Computed values

[HISS] SrMgGe(001) (Pnma), thickness t = 12.7 Å: calculated band-gap energy = 0.3 eV
[PET-OMat-S (machine-learned potential)] wurtzite InAs (P63mc), Cu substituting for In, 1 in 18: energy of substitution = 1.4 eV
[HSE06] Ti₄O₅ (I4/m), indium dopant on a titanium site, 1/16 substitution: density of states within about 0.4 eV of the Fermi energy = 0.203 states/eV per atom
[HSE06] Ni₂Al₅ (C2/c): calculated band-gap energy = 0.0 eV
[r²SCAN+D3(BJ)-ATM] Ga₂Al₃N₅(010) (C2/m), thickness t = 8.2 Å: conduction band minimum below the vacuum level = 2.3 eV
[r²SCAN+SOC] Ba₂Mg₂Ga (C2/c), neutral gallium-on-magnesium antisite defect, 40-atom supercell: density of states within about 0.4 eV of the Fermi energy = 0.604 states/eV per atom
[BEEF-vdW] TiV₂Ir (F4̄3m), chromium dopant on a vanadium site (next to 4 Ti and 4 V), 1/16 substitution (remark: doubtful: it includes the strain energy of another functional's geometry): energy of substitution = 0.0 eV
[PBEsol] NdOs₄P₁₂ (Im3̄): lattice constant a = 8.048 Å [measured: a = 8.079 Å (skutterudite)]
[HSE06] InAu₂SbBi₂, (112̄0) slab, slab thickness of about 9 Å, indexed in the ordered cell, In atoms nearest the surface replaced with Ag: calculated band-gap energy = 0.0 eV
[LDA] HgZn₃S₃Te(112̄0) (P3m1), thickness t = 6.0 Å: VBM depth below vacuum = 5.8 eV
[HSE06] CsZnAs (P-6m2), (11-20) surface, 8.4 Å film: conduction band minimum below the vacuum level = 1.8 eV
[LDA] Ir₆Rh₆TiAl₃ (Fmm2): calculated band-gap energy = 0.0 eV
[r²SCAN+rVV10] Cu₂CoSiO₅ (C2/m), neutral silicon-on-cobalt antisite defect, 36-atom host supercell, chemical potentials taken from the elemental phases: E_f = -2.1 eV
[HSE06] SrCoO₆At (P312), neutral oxygen self-interstitial, 27-atom supercell: calculated occupied-unoccupied gap = 1.755 eV, total magnetic moment per cell = 2 μ_B
[mBJ] CdSiP2 (I-42d), Ti substituting for Cd, 1 in 10: calculated maximum gap around the Fermi energy = 0.936 eV, calculated occupied-unoccupied gap = 0.936 eV [measured: undoped CdSiP2 (I-42d): band gap = 2.2 eV]
[PBEsol] MoRuRhCo (Pm), neutral molybdenum vacancy (site 2 of 2), 32-atom supercell: density of states within about 0.4 eV of the Fermi energy = 0.979 states/eV per atom, spin polarization P close to the Fermi level = -3.65 %, total magnetic moment per cell = 2.712 μ_B, largest atomic spin magnetic moment = 0.926 μ_B
[rev-vdW-DF2] YbNi2Ge2 (I4/mmm), (100) surface, 8.0 Å film (remark: doubtful): density of states within about 0.2 eV of the Fermi energy = 0.549 states/eV per atom
[rev-vdW-DF2] MgPtPdAg (Pmmm), neutral Ag-on-Pt antisite, 32-atom cell: density of states within about 0.4 eV of the Fermi energy = 0.376 states/eV per atom
[PBEsol] KAgReBr₆ (P312): volume per atom = 33 Å³ per atom
[PBEsol] Ti₃MoPt(001) (Cmcm), thickness t = 4.4 Å: calculated band-gap energy = 0.0 eV
[LDA] TiNi₅Cu₂ (I4/mmm): density of states within about 0.4 eV of the Fermi energy = 0.860 states/eV per atom
[HSEsol] GaAl₄N₅(100) (I4̄), thickness t = 13.9 Å: VBM depth below vacuum = 6.5 eV
[LDA] Sc2GaAlO6 (R-3) (remark: doubtful: it includes the strain energy of another functional's geometry): ΔEf = -3.3 eV atom⁻¹
[PBEsol] CoNi, (001) slab, approximately 8 Å in thickness, {10-11}-oriented with respect to the parent hexagonal axes: workfunction = 5.0 eV